First-principles data

Calculations on VHfWC₃ (space group #164) with HSE06 (remark: doubtful: it includes the strain energy of another functional's geometry) yield a formation energy of -0.43 eV/atom.
With PET-MAD-S 1.6 (machine-learned potential), we obtain for Ti3Nb3Al2C4 (space group P-3m1) (remark: without LO-TO splitting) a highest zone-center phonon frequency of 663 cm-1.
With HSE06, we obtain for NaMgSb (space group #129) (remark: doubtful: it includes the strain energy of another functional's geometry) a formation energy of -0.61 eV/atom.
With AM05, we obtain for Cd₂Zn₂SeTe₃ (space group #8) a mean electron effective mass of 0.07 m_e.
Calculations on Cd2HgSSe2 (space group P3m1) with HSE06 yield a volume of 28.0 Å³/atom.
Calculations on BeZnSn₂As₄ (space group #82) (constrained to the BeCdSn₂As₄ lattice) with Hartree-Fock yield a calculated band gap of 6.28 eV.
Calculations on RuIn3 (space group P42/mnm) (+1% biaxial strain in the (110) plane) with PBEsol yield a volume of 22.3 Å³/atom.
Calculations on ferroelectric orthorhombic HfO₂ (strained +3.6% in shear between [100] and [010]) with PBEsol (remark: without LO-TO splitting) yield a highest zone-center phonon frequency of 730 cm-1. In experiments on unstrained HfO2 (P21/c), the highest zone-centre phonon is 773 cm⁻¹ (Raman scattering).